crystal, space group, method, V/N [Å³/atom], expt.
BaMgAl, Pnma, r2SCAN meta-GGA, 31.3, -
SrLu2F8, C2/m, r2SCAN meta-GGA, 12.7, -
Na2TlCdF8, Pmmm, r2SCAN meta-GGA, 12.8, -
TlNiCoCl6, P312, r2SCAN+U+rVV10, 24.8, -
LiBiSn2Se4, P2/m, r2SCAN+rVV10, 25.4, -
Ba2Cu3O4Br2, I4/mmm, r2SCAN meta-GGA, 20.7, volume = 20.31 Å³/atom (diffraction)
Eu3Pd2Sn2, Pbcm, r2SCAN meta-GGA, 26.2, -
C16H10CdN6S2, P-1, r2SCAN+rVV10, 11.0, "volume = 11.54 Å³/atom (213 K, diffraction)"
ZrPt3, P63/mmc, r2SCAN meta-GGA, 16.3, ZrPt3 (Pm-3m): volume = 15.88 Å³/atom (diffraction)
FeC4O4·2H2O, R-3, r2SCAN+U+rVV10, 12.1, "volume = 12.18 Å³/atom (298 K, diffraction)"
NbRhZn, P-62m, r2SCAN meta-GGA, 15.0, -
Cu2Si, I41/amd, r2SCAN meta-GGA, 11.9, -
LaMgInTe3, Cmcm, r2SCAN+rVV10, 34.8, -
Ti3TaW, C2/m, r2SCAN meta-GGA, 16.9, -
Cs5BiH2, Cmcm, r2SCAN+rVV10, 43.9, -
La12Fe3In2, I4/mmm, r2SCAN meta-GGA, 32.1, -